Calculated properties

[DFT (PBEsol)] tetragonal Sc-Zr-Ru-Zn compound Sc2ZrRu2Zn2 in No. 139: net magnetic moment = 0.00 μB/atom
[r2SCAN meta-GGA] monoclinic Al3Cd2Be12Au16Cu2Ir10 in No. 12: formation energy = -0.42 eV/atom
[r2SCAN meta-GGA] AgZnAsO4 in P63: net magnetic moment = 0.00 μB/atom
[the study of adsorption in the RPA (on RPBE's orbitals and structures)] Ca8Ni3Au5 in Cmm2, (001) surface, sites: 2: energy of CO on one atom less that at its best other site, in the RPA = 0.06 eV
[r2SCAN+rVV10] trigonal Y4As2Se3(0001) in No. 164: surface energy = 0.13 J/m2
[r2SCAN meta-GGA] cubic Mg-Ni compound Mg3Ni2 in No. 213: shear modulus = 35 GPa, Young's modulus = 91 GPa
[r2SCAN meta-GGA] LuSb3O9 in P21/m, interstitial Ag (remark: may include the filling of a band): binding energy of one added Ag atom = -2.07 eV
[HSE06 hybrid DFT] trigonal indium borate in No. 163: volume = 10.5 Å³/atom; vs experiment: InBO3 (R-3c): volume = 10.36 Å³/atom (296 K, diffraction)
[r2SCAN meta-GGA] tetragonal zirconium germanide Zr5Ge4 in No. 92, He_{i} defect: binding energy of one added He atom = -2.22 eV, volume that one added He atom takes up = 4.9 Å³, change of the cell's net moment with one He atom added = 0.00 μB
[r2SCAN meta-GGA] orthorhombic tungsten molybdenum nitride W32Mo2N35 in No. 65: net magnetic moment = 0.00 μB/atom
[RPBE] chalcopyrite SnMnAs2(101): adsorption energy of O by RPBE = 0.16 eV, adsorption energy of CO by RPBE = -0.32 eV, adsorption energy of O less that of CO by RPBE = 0.48 eV
[r2SCAN meta-GGA] BaLaRuGeO in P4/nmm: formation energy = -1.50 eV/atom
[r2SCAN meta-GGA] tetragonal Sc4AsS4 in No. 87: elongation of the equilibrium shape = 1, flatness of the equilibrium shape = 1.36, share of the equilibrium shape on its main form of face = 57 %, mean surface energy of the equilibrium shape = 0.62 J/m², formation energy of a 5 nm particle = -1.892 eV per atom, sphericity of the equilibrium shape = 0.82
[r2SCAN meta-GGA] Sr4Ti4O11 in Amm2, (010) surface: surface energy = 1.18 J/m2
[r2SCAN meta-GGA] Sr3P2 in Ia-3: volume = 36.1 Å³/atom
[r2SCAN meta-GGA] orthorhombic zinc beryllium selenide ZnBeSe2 in No. 26: density = 4.86 g/cm³, energy above competing phases = 23 meV/atom, cohesive energy = 3.45 eV/atom